Computed values

compound  space group  experimental value  method  result
TiCu$_2$  P6/mmm  -  MACE-MPA-0 (machine-learned potential)  C44 28.73 GPa; VRH Poisson's ratio 0.347; polycrystalline longitudinal elastic wave velocity v$_l$ 5.476 km/s; transverse sound velocity v$_t$ of the polycrystalline aggregate 2.647 km/s; elastic-constant Debye temperature T$_D$ 371.4 K
Ti$_2$NiAl$_8$  P4/mmm  -  MACE-MPA-0 (machine-learned potential)  C44 81.47 GPa; VRH Poisson's ratio 0.249; polycrystalline longitudinal elastic wave velocity v$_l$ 7.511 km/s; transverse sound velocity v$_t$ of the polycrystalline aggregate 4.342 km/s; elastic-constant Debye temperature T$_D$ 578.8 K
In$_7$PSb$_6$  I$\bar{4}$m2  -  DFT-PBEsol  C44 27.49 GPa; VRH Poisson's ratio 0.297; Vickers hardness H$_V$ from an empirical formula 3.195 GPa; polycrystalline longitudinal elastic wave velocity v$_l$ 3.620 km/s; transverse sound velocity v$_t$ of the polycrystalline aggregate 1.945 km/s; elastic-constant Debye temperature T$_D$ 201.2 K
Ga$_4$P$_2$AsSb  P3m1  -  GFN1-xTB (tight binding)  C44 22.97 GPa; VRH Poisson's ratio 0.307; Vickers hardness H$_V$ from an empirical formula 4.178 GPa; polycrystalline longitudinal elastic wave velocity v$_l$ 4.654 km/s; transverse sound velocity v$_t$ of the polycrystalline aggregate 2.458 km/s; elastic-constant Debye temperature T$_D$ 282.2 K
MgCdZn$_2$O$_4$  P$\bar{4}$2m  -  SevenNet-0 (machine-learned potential)  C44 53.44 GPa; VRH Poisson's ratio 0.367; polycrystalline longitudinal elastic wave velocity v$_l$ 5.617 km/s; transverse sound velocity v$_t$ of the polycrystalline aggregate 2.575 km/s; elastic-constant Debye temperature T$_D$ 363.1 K
LiCrSe$_2$  R3m  -  PET-OMat-S (machine-learned potential)  C44 1.99 GPa; VRH Poisson's ratio 0.378
dihafnium sulfide (Hf$_2$S)  P6$_3$/mmc  -  DFT-PBEsol  C44 105.9 GPa; VRH Poisson's ratio 0.263; polycrystalline longitudinal elastic wave velocity v$_l$ 4.715 km/s; transverse sound velocity v$_t$ of the polycrystalline aggregate 2.673 km/s; elastic-constant Debye temperature T$_D$ 332.5 K
Ru$_2$GeGa  P4/mmm  -  PET-OMat-S (machine-learned potential)  C44 41.86 GPa; VRH Poisson's ratio 0.353; polycrystalline longitudinal elastic wave velocity v$_l$ 5.271 km/s; transverse sound velocity v$_t$ of the polycrystalline aggregate 2.513 km/s; elastic-constant Debye temperature T$_D$ 349.8 K
LaTiN$_2$  R$\bar{3}$m  -  PET-MAD-S 1.6 (machine-learned potential)  C44 134.1 GPa; VRH Poisson's ratio 0.228; polycrystalline longitudinal elastic wave velocity v$_l$ 7.016 km/s; transverse sound velocity v$_t$ of the polycrystalline aggregate 4.166 km/s; elastic-constant Debye temperature T$_D$ 584.4 K
magnesium monoxide (MgO)  Cmc2$_1$  MgO (Fm-3m): Poisson's ratio 0.18 (295 K, Voigt-Reuss-Hill average of measured elastic constants), transverse speed of sound 6.03 km/s (295 K, Voigt-Reuss-Hill average of measured elastic constants), Debye temperature 940 K; MgO (rock salt, Fm-3m): longitudinal speed of sound 9.708 km/s (298 K, Hill average from single-crystal constants, ultrasonic pulse)  DFT-PBEsol  C44 61.84 GPa; Γ-point frequency of the computational cell's topmost phonon branch 543.6 cm⁻¹; VRH Poisson's ratio 0.339; polycrystalline longitudinal elastic wave velocity v$_l$ 7.739 km/s; transverse sound velocity v$_t$ of the polycrystalline aggregate 3.824 km/s; elastic-constant Debye temperature T$_D$ 560.9 K
niobium(II) sulfide (NbS)  P$\bar{6}$m2  -  PET-OMAD-S (machine-learned potential)  C44 117.1 GPa; VRH Poisson's ratio 0.304; polycrystalline longitudinal elastic wave velocity v$_l$ 6.338 km/s; transverse sound velocity v$_t$ of the polycrystalline aggregate 3.366 km/s; elastic-constant Debye temperature T$_D$ 452.2 K
Li$_2$TlSbBr$_6$  R$\bar{3}$  -  PET-OMat-S (machine-learned potential)  C44 4.67 GPa; VRH Poisson's ratio 0.289; polycrystalline longitudinal elastic wave velocity v$_l$ 2.309 km/s; transverse sound velocity v$_t$ of the polycrystalline aggregate 1.258 km/s; elastic-constant Debye temperature T$_D$ 128.8 K